First-principles data

## HgS (P63mc), (10-10) surface, 10.8 Å film
DFT-LDA results
computed energy band gap: 0.00 eV
observed: bulk HgS (red HgS, P3121): band gap = 2.1 eV

## Cd₃Zn₂MgO₆ (P3m1)
r²SCAN results
computed energy band gap: 0.64 eV

## beta-ThCl₄(110) surface, 17.9 Å slab
r2SCAN+D3(BJ)-ATM results
computed energy band gap: 4.10 eV

## GeTe, thin film exposing the (112̄0) face, thickness ≈ 8 Å, Sn substituted for the outermost Ge
LDA (VWN) results
computed energy band gap: 0.18 eV

## CdIr₄(101̄1) surface (R3̄m), 7.1 Å slab
GGA-PBEsol results
computed energy band gap: 0.00 eV

## Zr3NbN4 (Pm-3m)
GGA-PBE results
computed energy band gap: 0.00 eV

## PbSiGe₂(010) surface (Cm), 8.4 Å slab
r²SCAN results
computed energy band gap: 0.00 eV

## InGa5Se6 (Cm), sheet, 2 layers
HSE06@PBE results
computed energy band gap: 2.18 eV

## NbAlO₄(010) surface (Cmmm), 9.7 Å slab
DFT-LDA results
computed energy band gap: 1.43 eV

## AlTi₂Si₃(010) surface (Amm2), 7.2 Å slab
GGA-PBEsol results
computed energy band gap: 0.00 eV

## Sn₄Au₂Ag₂La₃ (Imm2)
GGA-PBEsol results
computed energy band gap: 0.00 eV

## Co₃Fe, thin film exposing the (001) face, roughly 8 Å in thickness, a {111} face of the cubic parent, outermost iron substituted with copper
GGA-PBEsol results
computed energy band gap: 0.00 eV

## AlH3 (R-3c)
PBE0@PBE results
computed energy band gap: 3.95 eV
observed: optical gap = 3.72 eV (powder, UV-vis diffuse reflectance absorption edge)

## SbGaSe2Te (R3m), sheet, 1 layer
PBE+D3(BJ) results
remark: doubtful: the gap is so narrow that the bands may be crossed or inverted
computed energy band gap: 0.09 eV

## GeSi₃O₈ (P4̄)
revPBE results
computed energy band gap: 5.77 eV

## NiPtGeSi(010) surface (Pmc2₁), 5.9 Å slab
GGA-PBE results
computed energy band gap: 0.00 eV

## Mg2SiSe6S (R3), sheet, 1 layer
HSE results
computed energy band gap: 1.70 eV

## CaSrSTe (R3m)
PBE0@PBE results
computed energy band gap: 3.11 eV

## InScSe₃ (P3m1), nanosheet, layer number N = 1
DFT-LDA results
computed energy band gap: 0.64 eV

## AlNi, thin film exposing the (110) face, thickness ≈ 10 Å, Fe substituted for the outermost Al
RPBE results
computed energy band gap: 0.00 eV

## 2H-MoTe2 (P63/mmc), sheet, 2 layers
DFT-LDA results
computed energy band gap: 0.94 eV
observed: MoTe2 (P63/mmc): optical gap = 1.1 eV (nanostructure, 1 layer, absorption spectrum)

## Cu₂ScPS₂(100) surface (I4/mmm), 5.5 Å slab
GGA-PBEsol results
computed energy band gap: 0.00 eV

## zinc-blende CdS (F-43m), (110) surface, 12.6 Å film
rSCAN results
computed energy band gap: 1.86 eV
observed: bulk CdS (zincblende, F-43m): band gap = 2.53 eV (0 K, direct)

## BGaAlP₃ (Imm2)
GGA-PBEsol results
computed energy band gap: 0.63 eV